Simulation summary

Within r2SCAN+D3(BJ), BaSrRhO3 (barium strontium rhodium oxide) in C2/m is found to have a V/N of 16 Å³/atom.

Pb4SSe2Te in R3m was studied in HSE06, where its V/N equals 30 Å³/atom.

intermetallic Zr3Co2Cu3 in P-62m was studied in r²SCAN, where its V/N equals 16 Å³/atom.

Within LDA, ZnCdSi2As4 in I-4 is found to have a V/N of 22 Å³/atom.

Within HSE06, intermetallic Co3CuNi in Cm (remark: doubtful: the cell isn't fully relaxed) is found to have a V/N of 12 Å³/atom.

Within r²SCAN, LaZrPd2Sb2 (lanthanum zirconium palladium antimonide) in P-3m1 is found to have a V/N of 23 Å³/atom.

In3Al2GaAs3Sb3 in P31m was studied in SevenNet-l3i5 (machine-learned potential), where its V/N equals 30 Å³/atom.

Within r²SCAN, Ge3Si2 in Imm2 is found to have a V/N of 22 Å³/atom.

Within r²SCAN, GdFeC2 (gadolinium iron carbide) in Amm2 (remark: doubtful) is found to have a V/N of 13 Å³/atom.

Ag2ZnAsSe4 in I-4 was studied in PBEsol, where its V/N equals 25 Å³/atom.

Within PBEsol, Al5NAs4 in Cm is found to have a V/N of 20 Å³/atom.

Within r²SCAN, intermetallic V3NbCo2 in P4/mmm (remark: doubtful) is found to have a V/N of 13 Å³/atom.

Within MACE-MPA-0 (machine-learned potential), intermetallic Ti3Ag2Al in P4/mmm is found to have a V/N of 17 Å³/atom.

NaGaO2 in I-42d was studied in HSE06, where its V/N equals 13 Å³/atom. In experiments on NaGaO2 (Pna21), the volume is 13.12 Å³/atom (diffraction).

Within PET-OMAD-S (machine-learned potential), intermetallic Ta2PtPd4 in C2/m is found to have a V/N of 15 Å³/atom.

AlCl3 (aluminum chloride) in R-3 was studied in LDA, where its V/N equals 21 Å³/atom. Experimentally, AlCl3 (C2/m) has a volume of 22.09 Å³/atom (diffraction).

Within PBEsol, intermetallic TaRu3 in P63/mmc is found to have a V/N of 14 Å³/atom.

Within SG4, Cu4In2SnBi in Pmm2 is found to have a V/N of 19 Å³/atom.

SnGeSiC7 in Cm was studied in PET-MAD-S 1.6 (machine-learned potential), where its V/N equals 10 Å³/atom.

Rb2MoWCl12 (rubidium molybdenum tungsten chloride) in R-3m was studied in SevenNet-0 (machine-learned potential) (remark: doubtful: it relaxed to a cell whose proportions differ from the given one's by over 8%), where its V/N equals 32 Å³/atom.

Hf2Ta2GaSi in C2 was studied in PET-OMat-S (machine-learned potential), where its V/N equals 18 Å³/atom.

Within PBEsol, intermetallic MnPb2 in I4/mcm (remark: not the ground state) is found to have a V/N of 22 Å³/atom.

Within PBEsol, intermetallic La2Rh3Hg in R-3m is found to have a V/N of 19 Å³/atom.

Within PET-OMAD-S (machine-learned potential), W4Mo in I4/m is found to have a V/N of 16 Å³/atom.